Simulation summary

B3PW91 run on SiGe [Imm2], +2% biaxial strain in the (001) plane, other dimensions held finished: calculated smallest direct gap = 1.082 eV
HSEsol run on MgSnN2 [R3m] finished: calculated smallest direct gap = 0.536 eV; vs experiment: MgSnN2 (alloy, Fm-3m): band gap 2.3 eV